DFT results

Crystal, Symmetry, System, Method, Remark, Result, measured
monoclinic Ga4N6ScY, #8, +1.6% biaxial strain in the (100) plane, GW (G0W0@PBE), -, computed smallest direct gap 3.669 eV, -
tetragonal Al2AsP, #115, -, PBEsol, -, hole mass (harmonic mean over directions) 0.282 m_e, -
orthorhombic B3CaNiO7, #67, -, PBE+U, -, largest spin moment on one atom 1.320 μB, -
Pd, -, -, PBE, -, bulk modulus 168 GPa, "bulk modulus 190 GPa (powder, X-ray diffraction in a diamond anvil cell to 80 GPa)"
Ta3Al3C5, P63/mmc, on the lattice of Zr3Al3C5, r²SCAN, -, mean distance to the nearest neighbour 2.135 Å; mean distance from the Ta site to its 6 nearest neighbours 2.359 Å, -
rock-salt CaSe, -, -, r²SCAN, -, computed smallest direct gap 3.459 eV, smallest direct gap 4.9 eV
cubic Li7NaO4, #215, +4.5% shear strain between [110] and [001], HSE06@PBE, -, computed smallest direct gap 6.009 eV, -
InF3, R-3c, -, PET-MAD-S 1.6 (machine-learned potential), -, volume 14.5 Å³/atom, volume 15.19 Å³/atom (diffraction)
stannite-type Cu2Se4SnZn, -, +1.5% biaxial strain in the (100) plane, PBEsol, -, "energy relative to the unstrained cell 2.089 meV/atom; mean in-plane stress, positive in tension 1.014 GPa", -
rhombohedral AgLiO6Ta2, #146, -0.5% biaxial strain in the (0001) plane, PBE, doubtful, hole mass (harmonic mean over directions) 1.835 m_e, -
orthorhombic FeMnNiPt, #47, +2.4% biaxial strain in the (010) plane, PBE, -, net magnetic moment 1.77 μB/atom, -
cubic Mg2Sb, #225, -, PBEsol, -, volume 26.8 Å³/atom, -